At the HSE06 level, cuspidine-type La4Ga2O9 shows a computed lowest direct bandgap of 5.33 eV and a computed band gap including spin-orbit coupling of 5.32 eV.

At the r2SCANh level, Mg16Zn16SeS31 (space group Imm2) shows a net spin moment of 0.00 μB per atom.

At the HSE06 level, CuAu-I Ga0.5Al0.5As shows a computed lowest direct bandgap of 1.97 eV.

According to r2SCAN, TlCu3S3 (221) (space group Pm-3n) has a γ_surf of 0.37 J m-2.

At the r2SCAN+rVV10 level, LaSc5Rh4 (space group P4/mmm) shows a heat of formation of -0.83 eV atom⁻¹.

At the r2SCAN level, Ni7PdSi8 (space group P-1) shows a heat of formation of -0.46 eV atom⁻¹.

According to RPA, on RPBE's structures, a (10-12) slab of rhodium monoboride (RhB) (space group P6_3/mmc) has an E_ads^RPA(CO) of -1.12 eV.

According to r2SCAN, a neutral La monovacancy (VLa) in La2IrCu3 (space group R-3m) has a ΔM_tot per vacancy of 0.00 Bohr magnetons.

At the r2SCAN level, Ca2AgAu2 (101) (space group Immm) shows an E_vac − EF of 2.94 eV.

According to r2SCAN, a neutral Ag monovacancy (VAg) in Ag6SnO4(SO4) (space group I4_1/amd) (Ag-rich) has a defect formation energy of 0.80 eV.

At the r2SCAN level, the (0001) surface of La2Zn12Al5 (space group R-3m) shows a γ_surf of 0.93 J m-2.

According to G0W0@r2SCAN, K2(NO2)(NO3) (space group P1) (gap: G0W0) has a computed smallest direct gap from G₀W₀, neglecting the electron–hole interaction of 7.14 eV.

According to r2SCAN+rVV10, Nb2Se (space group C2/m) has a B0 of 134 GPa.

According to r2SCAN, palmierite-type strontium orthovanadate (01-15) has a H adsorption energy at an anion site of 0.36 eV.

At the r2SCAN level, D022 niobium trialuminide (space group I4/mmm) shows a B0 of 136 GPa.

According to RPBE, Sr3Ag2Ge3 (100) (space group Cmcm) has a CO adsorption energy (RPBE) of -0.78 eV.

According to r2SCAN+rVV10, FeZrCl6 (space group P-31c) has a density ρ of 3.05 g cm⁻³, an energy above the lowest-energy combination of other phases of -10 meV per atom and an E_coh per atom of 4.12 eV atom⁻¹.

At the r2SCAN level, Mn2Al3Si2 (001) (space group Cm) shows a r²SCAN ΔE_ads(H) of -0.70 eV, a r²SCAN ΔE_ads(N) of -2.17 eV and a difference in adsorption energies (H minus N) at the r²SCAN level of 1.47 eV.

At the r2SCAN level, Th4Si3S (space group I4/mmm) shows a G of 53 GPa and an elastic modulus (E) of 134 GPa.

According to HSE06, Be15HgGe16P32 (space group P-4) has a heat of formation of -0.32 eV atom⁻¹.

At the r2SCANh level, CaZn7Ge8Te8O48 (space group P312) shows a net spin moment of 0.00 μB per atom.

At the r2SCAN+rVV10 level, CsCu2Ti2Te8 (space group Cm) shows a G of 18 GPa and an elastic modulus (E) of 44 GPa.

According to r2SCAN+rVV10, Zn(N3)2 (space group P21/c) has a cell volume per atom of 13.3 Å^3/atom.

According to the study of a defect (r2SCAN+rVV10, against HSE06's band edges), an interstitial H atom (H_i) in scandium(III) telluride (Sc2Te3) (space group Fddd) has an E_form (mid-gap Fermi level, growth conditions favoring the defect) of 1.77 eV.

At the r2SCAN level, Sr2Rh4SnSb3 (space group P-4m2) (remark: the magnetic order is undecided) shows a net spin moment of 0.06 μB per atom.

At the HSE06 with spin-orbit coupling where it matters, at 300 K level, defect chalcopyrite zinc aluminum telluride shows a hole density-of-states effective mass (HSE06) of 0.65 m₀.

According to DD-RSH-CAM, rubidium metaphosphate (RbPO3) (space group Pnma) has a computed band gap energy Eg from DD-RSH-CAM of 9.97 eV.

At the r2SCAN level, B82-Zr2Al (space group P6_3/mmc) shows a density ρ of 5.64 g cm⁻³, an energy above the lowest-energy combination of other phases of 11 meV per atom, an E_coh per atom of 5.38 eV atom⁻¹ and a DOS at the Fermi level of 0.84 per eV per atom. In the lab, Zr2Al (phase not stated) shows a density of 5.654 g/cm³ (X-ray density).

According to r2SCAN+D4, ScGeSe3 (space group Cmc21) has a heat of formation of -1.03 eV atom⁻¹.

At the r2SCAN+rVV10 level, rock-salt yttrium monosulfide (space group Fm-3m) shows a G of 50 GPa and an elastic modulus (E) of 128 GPa. Measurements on YS (Fm-3m) find a shear modulus of 48.88 GPa (NaCl type, polycrystal) and a Young's modulus of 125.5 GPa (single crystal, isotropic average of ultrasonic single-crystal elastic constants).

At the r2SCAN level, GdY2Ni9 (space group R-3m) shows a computed band-gap energy of 0.00 eV.

According to r2SCAN, Ti2VIn (space group P4/mmm) has a max. atomic moment of 1.53 Bohr magnetons, a magnetization of 0.00 T, an absolute DOS spin polarization at EF of 0.00 % and an energy of the lowest non-ferromagnetic order relative to the ferromagnetic state of -21 meV per magnetic atom.